tetragonal Ga$_{2}$Al$_{3}$As$_{5}$ (I$\bar{4}$m2) by PBEsol => volume per atom 22.8 A^3/atom
orthorhombic Rh$_{3}$Pt (Cmmm) by HISS => calculated band gap E$_{g}$ 0.00 eV
trigonal CoAgSn$_{2}$ (P$\bar{3}$m1) by PBEsol => electrical resistivity at 300 K 13.6 μΩ cm
rhombohedral LaFeO$_{3}$, at 7.5 GPa by r²SCAN => magnetization M 0.91 μB per atom [experiment: LaFeO3 (orthorhombic perovskite, Pnma) at ambient pressure: saturation moment per atom = 0.0088 μB (single crystal, in a saturating field, weak ferromagnetic moment of canted antiferromagnet)]
La2PdCuGe2 (P-6m2), +1.6% uniaxial strain along [1-100] by r²SCAN => softest optical mode frequency at q = 0 (negative if unstable) 39.09 1/cm
Sr4Sc4InGa3 (I4mm) by HSE06 => formation enthalpy -0.43 eV atom⁻¹
tetragonal Zr$_{4}$N$_{3}$ (I4/mmm) by PET-MAD-S 1.6 (machine-learned potential) => bulk modulus K 190 GPa
trigonal Ti$_{2}$CN (P3m1) by HSE06 => D(E) averaged from about 0.4 eV below to about 0.4 eV above E$_{F}$ 0.232 states/eV per atom
Sc2HfTe4 (Cmmm), +2% biaxial strain in the (001) plane by r2SCAN+SOC => calculated band gap E$_{g}$ 0.00 eV
trigonal Ga$_{2}$Al$_{2}$N$_{3}$As (P3m1), at 10 GPa by LDA => volume per atom 12.2 A^3/atom
cubic Ta$_{2}$WIr (Fm$\bar{3}$m) by HSE06 => volume per atom 16.3 A^3/atom
monoclinic ScGaAl$_{2}$N$_{4}$ (Pm), -0.5% biaxial strain in the (100) plane by r²SCAN => a-axis lattice constant 5.101 Å, unit-cell edge length b 3.207 Å, unit-cell edge length c 5.636 Å, crystal density 4.046 g/cc, mean distance to the closest neighbouring atom 1.910 Å, smallest first-neighbour distance of nitrogen 1.845 Å
InGa3AlP5 (Imm2) by PBEsol (remark: without LO-TO splitting) => highest optical phonon frequency at Γ 444 1/cm
rhombohedral In$_{2}$Al$_{3}$P$_{4}$Sb (R3m), +2% biaxial strain in the (11-20) plane, other dimensions held by DSH => calculated lowest direct band-gap energy E$_{dir}$ 0.999 eV
tetragonal FePd$_{3}$ (P4/mmm) by r²SCAN => magnetization M 0.00 μB per atom [experiment: FePd3 (phase not stated): saturation moment per atom = 1.09 μB (atomically ordered, extrapolated to 0 K and infinite field, magnetic induction)]
InAl3P3Sb (P3m1), on the lattice of InGa3P3Sb by r²SCAN => mean distance to the closest neighbouring atom 2.430 Å, Al-site bond length averaged over the 4 nearest neighbours 2.478 Å
monoclinic TlMgInI$_{2}$Br$_{4}$ (C2) by PET-OMAD-S+D3(BJ) (machine-learned potential) => volume per atom 32.7 A^3/atom
RhSn2 (I4/mcm), +1% biaxial strain in the (001) plane by HISS => volume per atom 19.4 A^3/atom [experiment: unstrained RhSn2 (I4/mcm): volume = 19.37 Å³/atom (diffraction)]
monoclinic InAl$_{3}$P$_{2}$Sb$_{2}$ (Cm), +2% biaxial strain in the (001) plane by evGW@r2SCAN => calculated lowest direct band-gap energy E$_{dir}$ 1.902 eV
Be3CdTe4 (Cm) by PBEsol => effective mass of electrons 0.43 m_0
orthorhombic Zr$_{2}$TiCo$_{6}$Sn$_{3}$ (Immm) by PBEsol => softest optical mode frequency at q = 0 (negative if unstable) 97.64 1/cm
Sc2Se2Te (Immm), at 2 GPa by LAK => volume per atom 27.1 A^3/atom
Mg3Cd3S5Se (P3m1) by PET-OMAD-S (machine-learned potential) (remark: without LO-TO splitting) => highest optical phonon frequency at Γ 367 1/cm
cubic CaAgRhH$_{6}$ (F$\bar{4}$3m), -0.75% uniaxial strain along [001] by PBEsol => calculated lowest direct band-gap energy E$_{dir}$ 3.040 eV
tetragonal Hf$_{3}$Ru$_{2}$Fe (P4/mmm) by r2SCAN+rVV10 => formation enthalpy -0.62 eV atom⁻¹
tetragonal CaTiNi$_{2}$ (P4/mmm) by PBEsol => bulk modulus K 92 GPa
rhombohedral KInC$_{2}$O$_{6}$ (R$\bar{3}$) by TM => calculated lowest direct band-gap energy E$_{dir}$ 4.325 eV
MgHgS2 (R-3m), at 2 GPa by r²SCAN (remark: without LO-TO splitting) => highest optical phonon frequency at Γ 402 1/cm
cubic ZrV$_{4}$W (F$\bar{4}$3m) by HISS => softest optical mode frequency at q = 0 (negative if unstable) 160.1 1/cm
trigonal CdZn$_{3}$S$_{3}$Te (P3m1) by HSE06 => a-axis lattice constant 4.044 Å, unit-cell edge length c 13.28 Å, crystal density 4.699 g/cc, mean distance to the closest neighbouring atom 2.416 Å, smallest first-neighbour distance of sulfur 2.331 Å, longest S bond length in the first coordination shell 2.547 Å
tetragonal YNi$_{2}$B$_{2}$C (I4/mmm), +1.2% biaxial strain in the (100) plane by r²SCAN => volume per atom 10.9 A^3/atom
tetragonal Mg$_{3}$Cu$_{2}$In (P4/mmm), +0.75% biaxial strain in the (001) plane by MS0 (remark: doubtful: the k-mesh, or the interpolation on it, may be too coarse) => elastic strain energy 0.518 meV per atom, mean in-plane stress σ$_{∥}$ (positive = tensile) 0.012 GPa